{"formula": "uranium iridium silicide (UIrSi2)", "sg": "Immm", "xc": "DFT (r2SCAN)", "net moment [μB per atom]": 0.52}
{"formula": "Ni-Pd compound Ni3Pd", "sg": "I4/mmm", "case": "spin-polarized, FM", "xc": "hybrid DFT (HSE06)", "net moment [μB per atom]": 0.77, "lab value": "Ni0.75Pd0.25 (alloy, Fm-3m): saturation moment per atom 0.59 μB"}